We ran r2SCAN on tetragonal BaTaNO2 [#99] and found that its calculated energy band gap is 1.8 eV. Experiment gives BaTaNO2 (Pm-3m) a band gap of 1.88 eV (powder, UV-vis diffuse reflectance).
When Hf2ZrCuN [P4/mmm] (on the lattice of Hf2ZrAgN) is calculated with r2SCAN, the calculated energy band gap is 0.0 eV.
We ran PBEsol on monoclinic Mg3Pd6Ag2Au [#12] (+1.6% biaxial strain parallel to (001), zero out-of-plane strain) and found that its calculated energy band gap is 0.0 eV.
We ran HSE06 on trigonal Mg2CdO3 [#164] (under biaxial strain of +0.8% in the (10-10) plane) and found that its calculated energy band gap is 3.4 eV.
When hexagonal AlZrSiN [#186] is calculated with HSE06, the calculated energy band gap is 0.0 eV.
We ran r²SCANh on rhombohedral PbCdSe2 [#166] and found that its calculated energy band gap is 1.1 eV.
When orthorhombic Sc3VO4Br4 [#42] is calculated with DD-RSH-CAM, the calculated energy band gap is 4.9 eV.
When rhombohedral KRhTe2 [#166] is calculated with r2SCAN, the calculated energy band gap is 0.7 eV.
When monoclinic La4PAsSb2 [#10] (uniaxial strain ∥ [001]: -0.5%) is calculated with rev-vdW-DF2, the calculated energy band gap is 0.0 eV.
When rock-salt MgSe [Fm-3m] (-3% biaxial strain in the (001) plane) is calculated with SCAN0, the calculated energy band gap is 3.6 eV. In experiments on unstrained MgSe (zinc blende, F-43m), the band gap is 4.05 eV (300 K).
We ran r²SCANh on tetragonal InGa3P2Sb2 [#115] and found that its calculated energy band gap is 0.8 eV.
We ran evGW@r²SCAN on In3GaP2As2 [Amm2] (+1.12% shear strain between [100] and [010]) and found that its calculated energy band gap is 0.9 eV.